Computed values

* VInSbF$_{6}$ (No. 143), UUD spin structure: rev-vdW-DF2 largest spin moment on one atom 2.588 μB, energy relative to the parallel start -0.243 meV per V atom
* H2FeO2 (P-3m1): r2SCAN+rVV10 largest spin moment on one atom 3.675 μB; vs expt.: ordered moment 3.5 μB (for Fe, 10 K, neutron powder diffraction)
* Mn$_{4}$P$_{2}$O$_{9}$ (No. 62): PBEsol+SOC largest spin moment on one atom 4.470 μB, largest orbital moment on one atom, in size 0.001 μB
* Mn$_{4}$SnSe$_{8}$ (No. 166), AFM, alternating (10$\bar{1}$0) planes: HSE largest spin moment on one atom 4.221 μB
* Hf$_{2}$MnS$_{4}$ (No. 12): HSE largest spin moment on one atom 4.290 μB
* GdNbO4 (C2/c), +3% biaxial strain in the (001) plane, other dimensions held: GGA-PBEsol largest spin moment on one atom 6.892 μB, energy relative to the unstrained cell 18.98 meV/atom, mean in-plane stress, positive in tension 7.402 GPa
* Eu2H3Cl (P-3m1): PBEsol+SOC largest spin moment on one atom 6.583 μB, largest orbital moment on one atom, in size 0.114 μB
* BaLuCr2O6 (P1): r²SCAN largest spin moment on one atom 2.730 μB
* InMnVF$_{6}$ (No. 149), -2.4% [11$\bar{2}$0] uniaxial strain: PBEsol+U largest spin moment on one atom 4.679 μB
* Mg$_{2}$CuAs$_{2}$O$_{8}$ (No. 2): AM05 largest spin moment on one atom 0.566 μB
* Li$_{2}$EuGeS$_{4}$ (No. 121), +0.75% biaxial strain parallel to (100): GGA-PBEsol largest spin moment on one atom 6.609 μB, energy relative to the unstrained cell 0.484 meV/atom, mean in-plane stress, positive in tension 0.659 GPa
* NdOI (No. 129): rVV10 (remark: doubtful) largest spin moment on one atom 2.876 μB
* K$_{2}$VCl$_{3}$F (No. 71), ferromagnetic configuration: r²SCAN largest spin moment on one atom 2.655 μB
* Pt$_{2}$Re$_{2}$Se$_{5}$Te$_{3}$ (No. 156): DFT-LDA (remark: doubtful) largest spin moment on one atom 0.004 μB
* SrMnSO$_{6}$ (No. 149): PBEsol+SOC largest spin moment on one atom 2.641 μB, largest orbital moment on one atom, in size 0.019 μB
* VSn4 (I-42m), +2% uniaxial strain along [100], other dimensions held: GGA-PBEsol (remark: doubtful) largest spin moment on one atom 1.329 μB